2H-MoTe$_{2}$ | a photovoltaic cell's simulation (drift-diffusion, with HSE06's gap and AMSET on r2SCAN's bands) | PCE under a 520 nm laser 24.0 % | fill factor under 520 nm laser illumination 79 % | short-circuit responsivity under a 520 nm laser 418 mA/W | PV cell open circuit voltage under laser light (λ = 520 nm) 0.73 V
Y2CuS (Cmcm) | HSE06 hybrid DFT | calculated bandgap energy 0.00 eV
KAgF$_{4}$ (potassium silver fluoride) (I4/mcm, No. 140) | HSE06 hybrid DFT | calculated bandgap energy 3.86 eV
Mg$_{3}$Se$_{2}$S (P$\bar{3}$m1, No. 164) | r2SCAN+rVV10 | net magnetization 0.00 μ_B/atom
rhombohedral BiFeO3 (R3c) | r2SCAN+U | bulk elastic modulus 112 GPa [observed: bulk modulus 100 GPa (powder, synchrotron XRD in a diamond anvil cell at room temperature)]
PdSbO$_{4}$ (100) surface (I4$_{1}$md, No. 109) | r2SCAN+rVV10 | surface energy 1.09 J m⁻²
Ta2WRe (Fm-3m) | r2SCAN+Gutzwiller | Gutzwiller mass enhancement m*/m 1.03 | RMS local magnetic moment along one axis on the most magnetic site (Gutzwiller approximation) 1.654 μ_B
Tl$_{3}$OCl (P6$_{3}$/mmc, No. 194) | r2SCAN+rVV10 | calculated bandgap energy 1.62 eV
(2 1 1)-oriented PrPd2Si surface (Pnma) | r2SCAN meta-GGA | surface energy 1.20 J m⁻²
Nb3Te4 (P63/m) | r2SCAN meta-GGA | bulk elastic modulus 62 GPa [observed: bulk modulus 70 GPa (synchrotron powder X-ray diffraction in a diamond anvil cell)]
CsSe4 (Pbcm) | HSE06 hybrid DFT | calculated bandgap energy 1.64 eV
Ti$_{5}$AlSb$_{2}$ (titanium aluminum antimonide) (I4/mcm, No. 140) | r2SCAN+DMFT at 600 K with a fixed double counting | magnetic-ion share of the DMFT DOS at the gap edge where that share is smaller (0 if gapless or if a wide band sets the gap) 0.00 %
NbCoSn (F-43m) | the RPA on a second structure type (on r2SCAN's orbitals) | RPA relative energy of the PbFCl-type structure 360 meV/atom | magnitude of the RPA energy difference from the PbFCl-type phase 360 meV/atom
LaMg2Ni (Cmcm) | r2SCAN+rVV10 | crystal density 4.63 g cm⁻³ | signed distance to the hull of all other phases (positive above) -1 meV/atom | cohesive energy 3.38 eV/atom | total density of states (TDOS) at E$_{F}$ 0.61 per eV per atom
GaZnPS (Pmm2, No. 25) | HSE06 hybrid DFT | calculated E$_{g}$ (direct) 1.85 eV | calculated band gap including spin-orbit coupling 1.73 eV
Mn5Co3 (P4/mmm), double counting: fixed, bands: r2scan, kelvin: 600 | r2SCAN+DMFT at 600 K with a fixed double counting | magnetic-ion share of the DMFT DOS at the gap edge where that share is smaller (0 if gapless or if a wide band sets the gap) 0.00 %
BaLu$_{2}$S$_{4}$ (barium lutetium sulfide) (Pnma, No. 62) | HSE06 hybrid DFT | calculated E$_{g}$ (direct) 2.59 eV
AgP2 (P21/c) | HSE06 hybrid DFT | ΔE$_{f}$ -0.07 eV/atom [observed: formation enthalpy -11 kcal/mol (298 K)]
Ba$_{2}$O$_{3}$H$_{2}$ (C2/m, No. 12) | r2SCAN meta-GGA | ΔE$_{f}$ -2.15 eV/atom
intermetallic SrRhZn$_{3}$ (110) surface (P4/nmm, No. 129) | r2SCAN meta-GGA | surface energy 1.00 J m⁻²
La$_{2}$CuFeO$_{6}$ (lanthanum copper iron oxide) (P2$_{1}$/c, No. 14) | r2SCAN meta-GGA | ΔE$_{f}$ -2.55 eV/atom
Th$_{3}$AsN$_{3}$ (R3m, No. 160) | r2SCAN meta-GGA | crystal density 9.85 g cm⁻³ | signed distance to the hull of all other phases (positive above) -6 meV/atom | cohesive energy 6.83 eV/atom
AlYCO (P6$_{3}$mc, No. 186) | r2SCAN meta-GGA | bulk elastic modulus 163 GPa
HP3-SiS$_{2}$ | diffusion Monte Carlo on cohesion (with LDA's fixed nodes) | diffusion Monte Carlo cohesive energy 4.24 eV/atom [observed: SiS2 (Ibam): cohesive energy 4.21 eV per atom (heats of formation)]
SnGe$_{7}$ (tin germanide) (P$\bar{4}$3m, No. 215) | r2SCAN meta-GGA | net magnetization 0.00 μ_B/atom
Rh3CuZn4 (I4/mmm) | r2SCAN meta-GGA | bulk elastic modulus 179 GPa
ScBr$_{2}$Cl (C2/m, No. 12) | HSE06 hybrid DFT | calculated bandgap energy 4.14 eV
LiPtBi (F-43m) | the RPA on a second structure type (on r2SCAN's orbitals) | RPA relative energy of the PbFCl-type structure -27 meV/atom
Sn$_{3}$Ge (tin germanide) (P$\bar{4}$m2, No. 115), (102) facet | r2SCAN meta-GGA | surface energy 0.73 J m⁻²
YZr5O12 (P1) | r2SCAN meta-GGA | ΔE$_{f}$ -3.58 eV/atom
antiperovskite Ca$_{3}$SbN | r2SCAN meta-GGA | mean atomic volume 22.8 Å³/atom [observed: volume 22.87 Å³/atom (diffraction)]
Sc$_{4}$In$_{2}$O$_{9}$ (scandium indium oxide) (P$\bar{3}$c1, No. 165) | r2SCAN meta-GGA | crystal density 5.08 g cm⁻³ | signed distance to the hull of all other phases (positive above) 45 meV/atom | cohesive energy 6.24 eV/atom